r2SCAN gives C15b ZrNi5 a shear modulus G of 98 GPa and a tensile modulus of 252 GPa. In the lab, ZrNi5 (F-43m) shows a Young's modulus of 250.2 GPa (polycrystal, film, nanoindentation). r2SCAN gives kappa-Ga2O3(112) [Pna2_1, no. 33] a specific surface energy of 1.39 J/m^2. r2SCAN+rVV10 gives the (110) face of barium strontium carbide (BaSrC3) [P-1, no. 2] a specific surface energy of 0.75 J/m^2. r2SCAN gives Th2O2Se(10-14) [P-3m1, no. 164] an electron work function of 2.14 eV. r2SCAN predicts that Ba2P2S6 [P2_1/c, no. 14] has a ρ of 3.32 g/cm3, a formation energy ΔE_cp relative to the most competing phases of -66 meV atom⁻¹ and a cohesive energy of 4.25 eV per atom. r2SCAN, averaged at 300 K, over all directions predicts that Si9O17 [P3_1, no. 144] has a mean hole effective mass m_h* of 1.75 m₀. r2SCAN+rVV10 gives the (310) face of thallium cadmium titanium telluride (Tl2CdTiTe4) [I-42m, no. 121] a specific surface energy of 0.34 J/m^2. HSE06 predicts that tantalum oxide (Ta2O5) [P4_2/mmc, no. 131] has a calculated minimum direct energy gap of 4.27 eV. Experimentally, Ta2O5 (Amm2) has a band gap of 4.0 eV (powder, diffuse reflectance). r2SCAN+rVV10 gives intermetallic Pt3CuAg2 [P-3m1, no. 164] a shear modulus G of 67 GPa and a tensile modulus of 182 GPa. HSE06 gives scandium indium oxide (ScIn3O6) [Ia-3, no. 206] a net magnetization of 0.00 μB per atom. r2SCAN gives LuZr2TaPbC3 [R-3m, no. 166] a net magnetization of 0.00 μB per atom. r2SCAN predicts that intermetallic LiIrPd3Zn3 [Cmme, no. 67] has a compression modulus of 153 GPa. r2SCAN predicts that Ru2Si [Pnma] has a mean atomic volume of 13.0 Å^3/atom. r2SCAN gives rock-salt BaS a mean atomic volume of 33.2 Å^3/atom. As measured, it has a volume of 32.58 Å³/atom (diffraction). r2SCAN gives Sc6GeS5 [C2/m, no. 12] an elongation of the equilibrium morphology of 1, a flatness of the equilibrium crystal habit of 1, an area-averaged γ of the equilibrium crystal shape (ECS) of 0.67 J/m^2, an energy of formation for a particle 5 nanometres in size of -1.824 eV per atom and an equilibrium crystal shape (ECS) sphericity Ψ of 0.81. r2SCAN+rVV10 predicts that mercury beryllium telluride (HgBe3Te4) [I-42m, no. 121] has a ΔE_f of -0.35 eV per atom. r2SCAN gives tantalum aluminum boride (TaAlB4) [P6/mmm, no. 191] a ρ of 7.89 g/cm3, a formation energy ΔE_cp relative to the most competing phases of 46 meV atom⁻¹, a cohesive energy of 6.43 eV per atom and a total DOS at the Fermi energy of 0.12 per eV per atom. r2SCAN+U gives copper titanium niobium oxide (Cu3Ti2Nb2O12) [Pn-3, no. 201] a net magnetization of 0.00 μB per atom. PBEsol predicts that sodium calcium niobium oxide (Na3Ca2NbO6) [Fddd, no. 70] has a compression modulus of 90 GPa. PBEsol gives A15 Ta3Ge a ΔE_f of -0.20 eV per atom. r2SCAN predicts that LiBa2Mg2Al5N8(100) [P-1, no. 2] (atoms: as cut) has an ionization potential (semilocal DFT) of 2.11 eV and a CBM depth below vacuum (semi-local functional) of -0.81 eV. r2SCAN gives magnesium tin oxide (MgSn2O5) [Cmcm, no. 63] a ρ of 5.46 g/cm3, a formation energy ΔE_cp relative to the most competing phases of 57 meV atom⁻¹ and a cohesive energy of 4.87 eV per atom. r2SCAN predicts that a neutral Ti vacancy in TiSn4Ge3O12 [P-1] (Ti-rich) has a defect formation energy of 12.00 eV. the study of a defect (r2SCAN+rVV10, against HSE06's band edges, with one trapped carrier's self-interaction removed) gives aluminum-site beryllium (BeAl) in MgAl2Te2S2 [C2, no. 5] a mid-gap defect formation energy in the most favourable chemical-potential limit of 0.63 eV. r2SCAN predicts that the (10-11) face of iron vanadium nitride (FeV3N4) [P6_3/mmc, no. 194] has a specific surface energy of 2.68 J/m^2. r2SCAN predicts that lanthanum germanide (LaGe) [Cmcm, no. 63] has a shear modulus G of 41 GPa and a tensile modulus of 102 GPa. r2SCAN predicts that CaMgCdAs2 [P3m1] has a ΔE_f of -0.95 eV per atom. r2SCAN gives magnesium molybdenum nitride (MgMoN2) [P-6m2, no. 187] (temperature: 300) a lattice contribution to the thermal conductivity at 300 K, maximized over direction (Boltzmann equation, r2SCAN functional) of 65.82 W m-1 K-1, a Tr(κ_L)/3 of the isotopically pure material at 300 K (BTE, r2SCAN functional) of 62.99 W m-1 K-1, a four-phonon (4ph) share of scattering among the phonons responsible for heat transport at 300 K from the Peierls–Boltzmann equation in r2SCAN of 1.7 %, a κ-weighted median phonon MFP (r2SCAN, BTE, 300 K) of 83.6 nm, an a-axis lattice thermal conductivity at 300 K (r2SCAN, phonon BTE) of 65.82 W m-1 K-1 and a lattice thermal conductivity along the b axis at 300 K (BTE, r2SCAN) of 65.82 W m-1 K-1. r2SCAN gives SrNd3Al2O7N [Amm2] a compression modulus of 180 GPa. r2SCAN gives Ag7MgAl7RuF32(001) [P1, no. 1] a specific surface energy of 0.40 J/m^2. r2SCAN gives the (11-20) face of lithium copper zinc telluride (LiCuZnTe2) [R3m, no. 160] a specific surface energy of 0.30 J/m^2. r2SCAN gives the (0001) surface of Ga2Ti4N3 [P-3m1] an electron work function of 4.22 eV.